tetragonal Mo2NbTaW4 in P-4m2, No. 115; DFT (PBEsol) (remark: without LO-TO splitting); highest-frequency Γ mode without LO–TO splitting: 253 cm-1
rhombohedral InPSi in R3m, No. 160; DFT (PBEsol); elastic constant C33: 158.0 GPa; elastic constant C44: 32.62 GPa; Poisson's ratio (Hill): 0.269; theoretical Vickers hardness (H_v, empirical model): 5.947 GPa; polycrystalline longitudinal sound velocity: 5.511 km/s; transverse elastic wave velocity in the polycrystal: 3.098 km/s
NbP in Pnma; HSE06 hybrid DFT; density of states within about 0.2 eV of the Fermi energy: 0.301 states/eV per atom
cubic Nb6RuSn in Pm-3, No. 200; r2SCAN+SOC; enthalpy of formation: -0.21 eV per atom
ZnAlBO4 in I-4, +1.6% biaxial strain in the (001) plane; DFT (PBEsol); average volume per atom: 10.2 Å³/atom
A15 Nb3Sn in Pm-3n, +2% uniaxial strain along [111], other dimensions held; HSE06 hybrid DFT; density of states within about 0.2 eV of the Fermi energy: 1.106 states/eV per atom; strain energy E_s: 0.800 meV atom⁻¹; σ (uniaxial, tension positive): 3.069 GPa
La3NOSeS in Cm; DFT (PBEsol); electron band mass: 0.85 mₑ
tetragonal AgCu5 in P4/mmm, No. 123, ε_[110] = +0.75%, uniaxial; r2SCAN+SOC; density of states within about 0.2 eV of the Fermi energy: 0.289 states/eV per atom; strain energy E_s: 0.245 meV atom⁻¹; σ (uniaxial, tension positive): 0.543 GPa
rhombohedral AgAu2In6Ni3 in R-3, No. 148, +1.5% equibiaxial strain in (0001); r2SCAN meta-GGA; lowest zone-center optical phonon frequency (negative if imaginary): 59.63 cm-1
A15 Nb3Ge in Pm-3n, +0.75% uniaxial strain along [110]; r2SCAN meta-GGA; density of states within about 0.2 eV of the Fermi energy: 1.274 states/eV per atom; σ (uniaxial, tension positive): 0.854 GPa
tetragonal Ag3BaLu2 in P4/mmm, No. 123; r2SCAN meta-GGA; average volume per atom: 25.3 Å³/atom
trigonal Cd2Hg2SeTe3 in P3m1, No. 156; r2SCAN+rVV10; enthalpy of formation: -0.34 eV per atom
tetragonal Al3PtRhRu in P4mm, No. 99; DFT (PBEsol); K_0: 213 GPa
rhombohedral NaO6Pb2Sc in R3, No. 146, +0.5% equibiaxial strain in (10-10); DFT (PBEsol) (remark: doubtful); static dielectric constant ε_0: 16.4
rhombohedral CdHgS4Zn2 in R3m, No. 160, ε_[11-20] = -3%, uniaxial; DFT (PBEsol); average volume per atom: 21.8 Å³/atom
cubic tin monophosphide; DFT-LDA; density of states within about 0.2 eV of the Fermi energy: 0.305 states/eV per atom; mean Fermi speed: 14.48 10⁵ m/s
Sb2O3 in P31c; HSE06 hybrid DFT (remark: without LO-TO splitting); highest-frequency Γ mode without LO–TO splitting: 714 cm-1 [lab value: Sb2O3 (Pccn): highest zone-centre phonon 683 cm⁻¹ (by Raman scattering)]
tetragonal CaGa2PdZn in I-4m2, No. 119; PET-OMat-S (machine-learned potential); elastic constant C44: 10.90 GPa; Poisson's ratio (Hill): 0.402; polycrystalline longitudinal sound velocity: 3.751 km/s; transverse elastic wave velocity in the polycrystal: 1.519 km/s; Debye temperature derived from elastic moduli: 190.0 K
trigonal silver thioaluminate in P3m1, No. 156, -1% equibiaxial strain in (10-10); B1WC; theoretical E_gap: 2.91 eV [lab value: unstrained AgAlS2 (I-42d): band gap 3.13 eV (single crystal, room-temperature gap)]
rhombohedral GaH6Y in R-3m, No. 166; rVV10; density of states within about 0.2 eV of the Fermi energy: 0.082 states/eV per atom
Ti2MoC2Si in P-6m2; DFT (PBEsol); enthalpy of formation: -0.72 eV per atom
Rh2O3(II)-type diindium trioxide, -1.5% equibiaxial strain in (010); HSE06 hybrid DFT; unit-cell edge length a: 7.848 Å; b: 5.573 Å; c: 5.513 Å; ρ_calc: 7.648 g/cc; ⟨d_NN⟩: 2.122 Å; minimum first-shell coordination distance d_min of O: 2.117 Å [lab value: In2O3 (Pbcn): a = 7.929, b = 5.482, c = 5.59 Å (powder, on the paper's own axes); unstrained In2O3 (cubic, Tl2O3 type, Ia-3): density 7.143 g/cm³]
AlRh in Cmmm; r2SCAN meta-GGA; ρ_calc: 8.169 g/cc; ⟨d_NN⟩: 2.578 Å; unit-cell edge length a: 4.209 Å; b: 4.210 Å; c: 2.980 Å; average nearest-neighbor distance at the 11-coordinate Rh site: 2.687 Å [lab value: AlRh (Pm-3m): density 8.1 g/cm³ (X-ray)]
rhombohedral LiO6P2Ru in R3, No. 146; DFT (PBEsol) (remark: without LO-TO splitting); highest-frequency Γ mode without LO–TO splitting: 1149 cm-1
tetragonal Al2LaSc in P4/mmm, No. 123; DFT (PBEsol); elastic constant C13: 52.36 GPa; elastic constant C33: 106.1 GPa; elastic constant C44: 64.04 GPa; direction-averaged ω_p: 3.691 eV; Drude ħω_p (ab-plane component): 3.871 eV; Drude plasma energy ħω_p along the c axis: 3.303 eV
orthorhombic barium carbonate in Imm2, No. 44; HSE06 hybrid DFT; theoretical min. direct gap: 6.015 eV
tetragonal CoMn3Ni4 in P4/mmm, No. 123, +2.4% [110] uniaxial strain, lateral dimensions fixed; MEAM (force field) (remark: not the ground state; without LO-TO splitting); highest-frequency Γ mode without LO–TO splitting: 278 cm-1
Co2RhAl in P4/mmm; r2SCAN meta-GGA (remark: without LO-TO splitting); highest-frequency Γ mode without LO–TO splitting: 325 cm-1
NO2 in Im-3, at 4 GPa; DFT-LDA; lowest zone-center optical phonon frequency (negative if imaginary): 97.86 cm-1
orthorhombic Ba2O3Sr in Immm, No. 71, ε_[010] = -1.5%, uniaxial; DFT (PBEsol) (remark: without LO-TO splitting); highest-frequency Γ mode without LO–TO splitting: 315 cm-1
W6RuCo in Pm-3; r2SCAN meta-GGA; ρ_calc: 17.45 g/cc; ⟨d_NN⟩: 2.534 Å; unit-cell edge length a: 4.935 Å; average nearest-neighbor distance at the 14-coordinate W site: 2.868 Å
Sr2AuSb in Fm-3m; HSE06 hybrid DFT; theoretical E_gap: 0.87 eV